First-principles data

Within G0W0@r2SCAN, Bi1 F13 O3 Zn7 (P21) is found to have a computed electronic energy gap Eg in the G0W0 approximation of 2.46 eV.
Within the study of a defect (r2SCAN, against HSE06's band edges), V_O in garnet-type Cd3Sc2Ge3O12 is found to have a defect formation energy E_f (EF at midgap, most favorable chemical potentials) of 0.03 eV.
Within hybrid DFT (HSE06), Mg2PBr (Pna21) is found to have a computed lowest direct bandgap of 2.97 eV and a computed fundamental gap including spin–orbit effects of 2.80 eV.
Al2 As3 Be1 Cu1 Ge1 S2 (C222) was studied in hybrid DFT (HSE06), where its computed band gap equals 1.65 eV.
Within DFT (r2SCAN), tetragonal EuTiO3 is found to have a mean atomic volume of 11.8 Å3/atom. Measurements on EuTiO3 (Pm-3m) find a volume of 11.91 Å³/atom (diffraction).
The (100) surface of ZrGe (Fm-3m) was studied in DFT (PBEsol), where its surface energy γ equals 1.07 J/m2.
BaInI3 (Pnma) was studied in hybrid DFT (HSE06), where its computed lowest direct bandgap equals 3.69 eV.
B1 Be2 Li1 O4 (Pmn21) was studied in DFT (r2SCAN), where its formation energy per atom equals -2.76 eV per atom.
Cs2 Se5 Th2 (Cmc21) was studied in r2SCAN+rVV10, where its net magnetization equals 0.00 μB per atom.
LiAl7As6S2 (Pmc21) was studied in G0W0@r2SCAN (with r2SCAN's spin-orbit coupling added), where its computed lowest direct energy gap at the G0W0 level including spin–orbit interaction equals 3.01 eV and its computed G0W0+SOC direct–fundamental gap difference equals 0.09 eV.
Cd2 Ge1 Hg1 S6 Sr1 (Cc) was studied in the study of doping limits (r2SCAN, against HSE06's band edges), where its p-type Fermi level limit above Ev equals 1.08 eV and its CBM energy minus n-type Fermi-level pinning energy equals 0.40 eV.
In1 O4 Sb1 (P21/c) was studied in DFT (r2SCAN), where its compression modulus equals 190 GPa.